WO3 (P2/c) was studied in r2SCAN+U, where its volume equals 14 Å³/atom. When WO3 (P21/c) is measured, the volume is 13.24 Å³/atom (diffraction). Within r2SCAN+rVV10, Ca2Hg5In (Pmmn, orthorhombic) is found to have a volume of 24 Å³/atom. Within r2SCAN, Be2MnN2 (P-3m1, trigonal) is found to have a volume of 8 Å³/atom. Within r2SCAN, Mn5O16Sc3Ti4 (P2/m, monoclinic) is found to have a volume of 12 Å³/atom.